B3LYP run on Bi4Ge3O12 in I-43d, cubic finished: static permittivity = 14 [measured: static permittivity = 16 (eulytine, single crystal)]
r²SCAN run on celestite (SrSO4) finished: static permittivity = 16 [measured: static permittivity = 7.7 (celestine, single crystal, principal axis 1)]
r²SCAN+rVV10 run on hexagonal perovskite Ba5Ta4O15 finished: static permittivity = 34 [measured: static permittivity = 28 (ceramic, at 5.55 GHz)]
revPBE+D3 run on yttrium gallium garnet (Y3Ga5O12) finished: static permittivity = 14 [measured: static permittivity = 12.6 (garnet)]
GGA-PBEsol run on distorted-rutile NbO2 in I41/a, tetragonal finished: static permittivity = 52 [measured: static permittivity = 17.5 (low-temperature tetragonal, along c, 298 K, IR reflectance oscillator fit)]
r²SCANh run on Ag2Mo2O7 in P-1 finished: static permittivity = 16 [measured: static permittivity = 13.3 (ceramic, microwave frequency, sintered at 460 °C)]
HSEsol run on fluorite CaF2 finished: static permittivity = 7 [measured: static permittivity = 6.8 (at 100 kHz)]
BLYP run on CaV2O6 in C2/m, monoclinic (remark: it relaxed far from the starting structure) finished: static permittivity = 12 [measured: static permittivity = 10.2 (monoclinic, ceramic, microwave frequency, 95.5% dense)]
PBE0 run on BaTi4O9 in Pmmn finished: static permittivity = 46 [measured: static permittivity = 38 (polycrystal, microwave measurement at 6-7 GHz)]
B3LYP run on corundum-type Mg4Ta2O9 in P-3c1 finished: static permittivity = 13 [measured: static permittivity = 10 (ceramic, microwave frequency)]
DFT-LDA run on corundum-type Mg4Nb2O9 finished: static permittivity = 13 [measured: static permittivity = 11 (corundum structure, microwave range)]
r²SCAN+D3 run on phenakite (Be2SiO4) finished: static permittivity = 6 [measured: static permittivity = 6.21 (phenakite)]
PBE+U run on scheelite SrWO4 in I41/a, tetragonal finished: static permittivity = 10 [measured: static permittivity = 7.9 (ceramic, microwave frequency)]
r²SCANh run on α-CsCl finished: static permittivity = 7 [measured: static permittivity = 7.2 (table mostly at 300 K)]
r²SCANh run on delafossite CuAlO2 in R-3m finished: static permittivity = 9 [measured: static permittivity = 9.3 (single crystal, in the basal plane, infrared reflectance and fringe fit)]
PBE0 run on wolframite-type MgWO4 in P2/c finished: static permittivity = 14 [measured: static permittivity = 18 (298 K, eps11 component, 5-500 kHz)]
r²SCAN+U, with HSE06's ε∞ run on LiMnPO4 in Pnma, orthorhombic finished: static permittivity = 9
DFT-LDA run on ZnAl2O4 spinel in Fd-3m, cubic finished: static permittivity = 9 [measured: static permittivity = 8.5 (spinel, ceramic, microwave frequency)]
revPBE run on B4 ZnO finished: static permittivity = 11 [measured: static permittivity = 9.26]
r²SCAN+D4, with HSE06's ε∞ run on HoFeO3 in Pnma finished: static permittivity = 28
r²SCAN run on wurtzite ZnS in P63mc, hexagonal finished: static permittivity = 8 [measured: ZnS (phase not stated): static permittivity = 8]
r²SCAN+D4 run on Li2B4O7 in I41cd, tetragonal finished: static permittivity = 7 [measured: static permittivity = 8.2 (single crystal, surface-wave substrate)]
GGA-PBE run on zircon-type YVO4 finished: static permittivity = 12 [measured: static permittivity = 9.9 (polycrystal, microwave dielectric measurement)]
r²SCAN, with HSE06's ε∞ run on Ba2GdNbO6 double perovskite in I4/m, tetragonal (remark: with the DFT code's ε∞) finished: static permittivity = 45 [measured: static permittivity = 40 (Hakki-Coleman resonator)]